SnGeO4 (P-421m), (001) surface, 12.2 Å film | PBE | ionization energy 5.80 eV
RuNi2Si6 (Immm) | PET-OMat-S (machine-learned potential) | cell volume per atom 13.9 Å³/atom
gallium aluminum arsenide Ga4AlAs5 (R3m), neutral vacant Ga site (VGa) (site 1 of 4), pure-element reservoirs, 40-atom supercell | PBEsol (remark: doubtful) | energy of formation 3.18 eV
willemite-II Si3N4, neutral vacant N site (VN), 28-atom cell, N-rich growth conditions | PBEsol (remark: doubtful: it includes the strain energy of another functional's geometry) | energy of formation 5.43 eV
zirconium sulfide ZrS2, neutral vacant Zr site (VZr) in a sheet, -0.75% in-plane biaxial strain, 36-atom supercell | PBEsol (remark: doubtful: the moment doesn't fit the electron count, so bands are partly filled on this k-mesh) | total magnetic moment per cell 3 μ_B | largest local spin magnetic moment μ_spin 0.308 μ_B
Mn-Fe-Al-Sn compound MnFeAl2Sn2 (P-4m2), (001) surface plane, 12.0 Å thick film | PBE | DOS within ~0.2 eV of EF 0.598 states/eV per atom | spin polarization near EF -54.87 % | largest local spin magnetic moment μ_spin 2.270 μ_B
WCrGe2Si2 (Amm2) | r2SCAN | ΔEf 0.00 eV atom⁻¹
Ni-Cu-Al compound NiCu3Al4 (Pmmm) | PBEsol | a-axis lattice constant 2.892 Å | b-axis lattice constant 4.175 Å | c-axis length 8.321 Å
barium lanthanum aluminum silicide BaLaAl2Si2 (P6/mmm), neutral antisite Ba on the La sublattice (BaLa), supercell size: 36 atoms | PBEsol | DOS within ~0.4 eV of EF 0.546 states/eV per atom
barium strontium titanium oxide BaSr2Ti3O9 (P3m1) | TPSS (remark: doubtful: it includes the strain energy of another functional's geometry) | ΔE_mix vs. R3m BaTiO3 and R3m SrTiO3 4.750 meV/atom
orthorhombic PdSn(001) slab, 9.4 Å thick film | PBE (remark: doubtful: it includes the strain energy of another functional's geometry) | surface energy per unit area 0.99 J/m2
PtTe (R-3m), neutral Pt interstitial, 28-atom cell, Te-rich | PET-OMat-S (machine-learned potential) | energy of formation 1.41 eV
magnesium zinc oxide MgZnO2 (Pmc21), (010) surface plane, 16.8 Å thick film | PBEsol | surface energy per unit area 1.32 J/m2
cadmium magnesium zinc oxide CdMgZn2O4 (Amm2) | PBE | cell volume per atom 14.1 Å³/atom
titanium niobium germanide TiNbGe2 (Cmmm), (010) surface plane, 4.7 Å thick film | PBEsol | DOS within ~0.2 eV of EF 0.700 states/eV per atom
B1 NaF | PBEsol | compression modulus 50 GPa [observed: bulk modulus = 46.5 GPa (rocksalt, 293 K)]
Pd2Pt4Ge3 (Amm2) | PBE | a-axis lattice constant 3.662 Å | b-axis lattice constant 11.53 Å | c-axis length 6.718 Å | density ρ 14.18 g/cc | average distance from each atom to its closest neighbor 2.532 Å | average bond length from Pd to its 11 closest atoms 2.846 Å
sodium bismuth sulfide NaBiS2 (R-3m), (11-20) surface plane, 6.1 Å thick film | HSE06 | calculated Eg 1.01 eV [observed: NaBiS2 (alloy, Fm-3m): band gap = 1.4 eV (nanostructure, optical absorption)]
Cr3Si-type Mo3Pt | EAM (force field) | cell volume per atom 16.0 Å³/atom [observed: volume = 15.50 Å³/atom (diffraction)]
CuPt-type InGaAs2, Pb at the In position (PbIn), on 1 of 7 sublattice sites | RPBE (remark: doubtful: it includes the strain energy of another functional's geometry) | substitution energy 1.09 eV
full-Heusler Co2MnGa(110) slab, 4.0 Å thick film | PBEsol | DOS within ~0.2 eV of EF 1.228 states/eV per atom | spin polarization near EF -25.42 % | largest local spin magnetic moment μ_spin 2.996 μ_B
Zr4CN3 (Pmmm), neutral N vacancy (site 1 of 2), 32-atom cell, from the pure elements | PBE | energy of formation 2.92 eV
copper hydride Cu2H (C2/m), neutral vacant Cu site (VCu), 36-atom cell, H-rich growth conditions | r²SCAN+D3(BJ)-ATM (remark: doubtful: it includes the strain energy of another functional's geometry) | energy of formation 0.67 eV
Mg2CdZnS3O (Pm) | PBEsol (remark: doubtful) | static k value 8.6
WSSe (R3m), ultrathin sheet, 3-layer stack | LDA (remark: doubtful) | E_vac − E_CBM 5.34 eV
orthorhombic InS | PBE (remark: doubtful: it relaxed to a cell whose proportions differ from the given one's by over 8%) | cell volume per atom 25.8 Å³/atom [observed: volume = 23.29 Å³/atom (diffraction)]
Ge2SSe (Pmc21), sheet, 1 layer | LDA | E_vac − E_CBM 3.65 eV
Li2TaNbO6 (R-3), (11-20) surface, 7.8 Å film | PBE (remark: doubtful: the cell's symmetry or starting geometry may have kept it from a lower structure) | surface energy per unit area 1.12 J/m2
magnesium zinc tin oxide MgZnSn2O6 (R3) | PBE+D3(BJ) | me* 0.24 m0
Al2CTe (R3m), neutral vacant C site (VC), pure-element reservoirs, 28-atom supercell | r2SCAN (remark: doubtful: it includes the strain energy of another functional's geometry) | energy of formation 1.24 eV
corundum-type Ga2O3(0001) slab, 4.5 Å thick film | GLLB-SC | calculated lowest direct band-gap energy E_dir 5.206 eV [observed: bulk Ga2O3 (α (corundum), R-3c): smallest direct gap = 5.3 eV]
CdHgSSe (R3m), (11-20) surface, 8.5 Å film | r2SCAN (remark: doubtful: it includes the strain energy of another functional's geometry) | surface energy per unit area 0.27 J/m2